1. Ge3Si11 (R3m), -0.5% strain applied along the [0001] axis: Tersoff (force field) volume 20 Å³/atom
2. PbV3 (P6_3/mmc): PET-OMat-S (machine-learned potential) volume 16 Å³/atom; vs lab value: PbV3 (Pm-3n): volume 15.04 Å³/atom (diffraction)
3. CRe2SiY (Cmcm), -0.75% strain applied along the [100] axis: PBEsol volume 15 Å³/atom
4. Ca2FScTe3 (I4mm), at 3 GPa: PBE volume 29 Å³/atom